Calculated properties

At the LDA level, the (10-10) face of alpha-hafnium (21.9 Å film) (remark: doubtful: it includes the strain energy of another functional's geometry) shows a surface energy of 2.07 J/m².

At the PW91 level, the (100) face of tetragonal PtNiSi (space group I-4m2, tetragonal) (9.7 Å film) shows a density of states within about 0.2 eV of the Fermi level of 0.426 states/eV per atom.

According to PBEsol, the (100) surface of BiF3 (space group Pnma) (9.8 Å film) has a calculated smallest direct gap of 4.440 eV.

At the LDA (VWN) level, the (111) face of face-centered cubic palladium (4.5 Å film) (remark: doubtful: it includes the strain energy of another functional's geometry) shows a surface energy of 1.94 J/m². When Pd (fcc, Fm-3m) is measured, the mean surface energy is 2.1 J/m².

At the PBEsol level, the neutral O(i) defect in α-quartz silica (27-atom cell) shows a largest shift of a host atom of 0.865 Å.

At the rev-vdW-DF2 level, tetragonal iron selenide (space group P4/nmm, tetragonal) (remark: doubtful) shows a volume of 18.1 Å³ per atom. Experiment gives it a volume of 19.65 Å³/atom (293 K, diffraction).

According to HSEsol, MgZnO2 (space group R3m) has a calculated smallest direct gap of 3.172 eV. When MgZnO2 (alloy, P63mc) is measured, the band gap is 4.5 eV (film).

According to PBEsol, the neutral V(Hf) defect (site 1 of 3) in monoclinic Hf3NbS8 (space group P2/m, monoclinic) (24-atom cell) has a density of states within about 0.4 eV of the Fermi level of 0.549 states/eV per atom.

According to PBEsol, the (100) face of tetragonal TiAu2 (space group I4/mmm, tetragonal) (3.4 Å film) has a net moment of 0.00 μB per atom.

According to optB88-vdW, the Fe(Zn) defect in trigonal MgCd2ZnS4 (space group P3m1, trigonal) (1 in 4) has a calculated widest gap near the Fermi level of 0.907 eV and a calculated gap between filled and empty levels of 0.000 eV.

At the HSE06@PBE level, monoclinic Al2B3N5 (space group C2, monoclinic) shows a calculated smallest direct gap of 5.189 eV.

At the PBE level, a (010) film of PtNiGeSi (about 12 Å thick, with Ru for the outermost Pt) shows a work function of 4.41 eV.

At the optB88-vdW level, the (11-20) face of α-lithium gallate (8.7 Å film) shows a calculated band gap of 2.61 eV. In experiments on bulk LiGaO2 (orthorhombic, Pna21), the band gap is 5.6 eV.

At the PBEsol level, a neutral Si vacancy (next to 1 Ge and 3 Si) in GeSi3 (space group Cmcm) (32-atom cell) shows a calculated gap between filled and empty levels of 0.000 eV.

According to PBE+D3(BJ), rhombohedral WSTe (space group R3m, rhombohedral) has a lattice constant a of 3.324 Å, a lattice constant c of 19.13 Å, a density of 9.344 g/cm³, a mean distance to the nearest neighbour of 2.523 Å and a mean spacing of the layers of 6.378 Å.

At the MEAM (force field) level, tetragonal CoPd (space group P4/mmm, tetragonal) shows an energy of mixing from Pd and Co in the Fm-3m structure of -136.1 meV/atom.

At the r2SCAN level, a neutral N vacancy in WN (space group P63mc) (36-atom cell) shows a density of states within about 0.4 eV of the Fermi level of 0.650 states/eV per atom.

At the PBEsol level, rhombohedral Na2TaNbO6 (space group R3, rhombohedral) shows a mean electron mass of 0.58 electron masses.

According to PBE, the neutral V(K) defect in orthorhombic perovskite potassium niobate (30-atom cell) has a mean outward shift of the defect site's first shell of neighbours of 0.024 Å and a largest shift of a host atom of 0.051 Å.

According to PBE, ScCu3 (space group I4/mmm) has a lattice constant a of 3.941 Å, a lattice constant c of 7.432 Å, a density of 6.779 g/cm³, a mean distance to the nearest neighbour of 2.708 Å and a shortest distance between two atoms of 2.708 Å.

According to PBE, the (10-11) surface of Pd2Cu3 (space group R-3m) (9.3 Å film) has a surface energy of 1.54 J/m².

At the PBE level, the (100) face of monoclinic TiNbGe2Si2 (space group C2, monoclinic) (4.3 Å film) shows a density of states within about 0.2 eV of the Fermi level of 0.484 states/eV per atom.

According to PBEsol, As substituting for Ge (site 1 of 2) in Si3Ge2Sn (space group P3m1) (25% As) has a lattice constant a of 4.073 Å, a lattice constant c of 9.744 Å, a mean distance from the doped site to its 4 nearest neighbours of 2.458 Å and a change in volume per atom of 0.912 %.

According to PBEsol, the (100) face of orthorhombic TiCrO4 (space group Pmn21, orthorhombic) (5.8 Å film) has a calculated band gap of 0.20 eV.